According to r2SCAN, Th$_{2}$TiNbSb$_{2}$ in Immm, no. 71 has a volume per atom of 25.4 Å³ per atom.
According to r2SCAN, BaSn$_{2}$O$_{5}$ in Immm, no. 71 has a net magnetization of 0.00 μ_B/atom.
According to r2SCAN+rVV10, Ti$_{3}$Cu$_{3}$Sb$_{4}$ in P6$_{3}$/mmc, no. 194 has a volume per atom of 19.2 Å³ per atom.
At the r2SCAN+rVV10 level, Fr$_{4}$SrCdPo$_{4}$ in I222, no. 23 shows a net magnetization of 0.00 μ_B/atom.
At the a learned potential, at 300 K with vibrations, on a structure that the potential relaxed and DFT didn't level, orthorhombic beryllium silicon nitride in Pna2$_{1}$, no. 33 shows a MLIP atomic volume at 300 K with phonon contributions of 8.37 Å³ per atom. In the lab, BeSiN2 (Pna21) shows a volume of 8.36 Å³/atom (diffraction).
At the r2SCAN+U level, Co2As2O7 in Cc shows a mass density of 4.73 g cm⁻³ and an energy relative to competing phases of 17 meV atom⁻¹.
At the r2SCAN+U level, ScTiOsO$_{6}$ in P321, no. 150 shows a calculated direct band gap of 1.27 eV.
At the r2SCAN level, Cu$_{9}$Ge in P2$_{1}$/m, no. 11 shows a net magnetization of 0.00 μ_B/atom.
At the r2SCAN level, post-aragonite calcium carbonate(201) in Pmmn, no. 59 (remark: perhaps lowered by a distortion) shows a surface formation energy of 0.31 J/m². When CaCO3 (R-3c) is measured, the surface energy is 0.23 J/m² (single crystal, solid-vapour).
According to r2SCAN, Co$_{2}$Ru$_{5}$ in P$\bar{3}$m1, no. 164 has a largest atomic magnetic moment of 2.00 μB and an absolute DOS spin polarization at E$_{F}$ of 28 %.
At the r2SCAN level, Ba$_{3}$Sn$_{4}$Ge$_{2}$ in Pnma, no. 62 shows a net magnetization of 0.00 μ_B/atom.
According to the RPA on the spins' coupling (on r2SCAN+U's orbitals), MgVO2 in Fd-3m has a RPA ferromagnetic stabilization energy of -215 meV per magnetic atom.
At the r2SCANh level, Na4CrF6 in P4/mmm shows a volume per atom of 16.6 Å³ per atom.
According to PBEsol, LaYFe2Rh2GeSi3 in P4mm has a net magnetization of 0.00 μ_B/atom.
According to r2SCAN+DMFT at 600 K with a fixed double counting, paramagnetic, Fe$_{3}$Ge in Pm$\bar{3}$m, no. 221 (double counting: fixed, kelvin: 600) has a gap in the paramagnetic DMFT spectral function of 0.0 eV, a largest persistent on-site moment along one axis in the paramagnetic DMFT solution of 1.67 μB and a max. local √⟨m_z²⟩ (DMFT) of 2.27 μB.
According to r2SCAN, NbV$_{2}$Mn$_{6}$(001) in I4/mmm, no. 139 has a surface formation energy of 2.16 J/m².
At the r2SCAN level, Sr5CoP4 in P21/m shows a formation energy of -1.05 eV per atom.
According to r2SCAN+rVV10, silver selenide (Ag$_{2}$Se) in P4/nmm, no. 129 has a volume per atom of 19.5 Å³ per atom. In experiments on Ag2Se (P212121), the volume is 19.86 Å³/atom (290 K, diffraction).
According to r2SCAN, BaZn$_{2}$S$_{3}$ in Pmn2$_{1}$, no. 31 has a net magnetization of 0.00 μ_B/atom.
At the r2SCAN+rVV10 level, CPN3 in R-3m shows a formation energy of -0.18 eV per atom.
At the r2SCAN+rVV10 level, Zn2Sb2S5 in Pba2 shows a net magnetization of 0.00 μ_B/atom.
At the PBEsol level, Sr$_{2}$La$_{2}$NiTa$_{2}$N$_{7}$ in Immm, no. 71 shows a net magnetization of 0.00 μ_B/atom.
According to r2SCAN, tetragonal lutetium pyrogermanate has a formation energy of -2.80 eV per atom.
At the PBEsol level, the (02-21) surface of Re3Si in R-3c shows a workfunction of 4.89 eV.
At the r2SCAN level, GaSbSe(10$\bar{2}$) in Pm, no. 6 (remark: perhaps lowered by a distortion) shows a surface formation energy of 0.31 J/m².
At the r2SCAN level, Sr$_{4}$Nb$_{5}$O$_{15}$ in C2/m, no. 12 shows a volume per atom of 13.4 Å³ per atom.
According to HSE06, BaMn$_{3}$FeF$_{11}$ in P6$_{3}$, no. 173 has a calculated VBM–CBM gap of 2.44 eV.
According to HSE06, cobalt trifluoride (CoF$_{3}$) in C2/c, no. 15 has a volume per atom of 13.0 Å³ per atom. Experiment gives CoF3 (R-3c) a volume of 12.09 Å³/atom (diffraction).
According to r2SCAN+rVV10, NiTiTe$_{4}$ in P3m1, no. 156 has a formation energy of -0.52 eV per atom.
At the r2SCAN+rVV10 level, wurtzite-derived Mg$_{2}$SbN$_{3}$ shows a net magnetization of 0.00 μ_B/atom.
According to r2SCAN, Fe$_{3}$Pt in P4/mbm, no. 127 has a B$_{0}$ of 190 GPa.
According to r2SCAN, Sr$_{5}$GeP$_{2}$ in C2, no. 5 has a mass density of 3.67 g cm⁻³, an energy relative to competing phases of 13 meV atom⁻¹ and a cohesive energy (E$_{coh}$) of 3.47 eV per atom.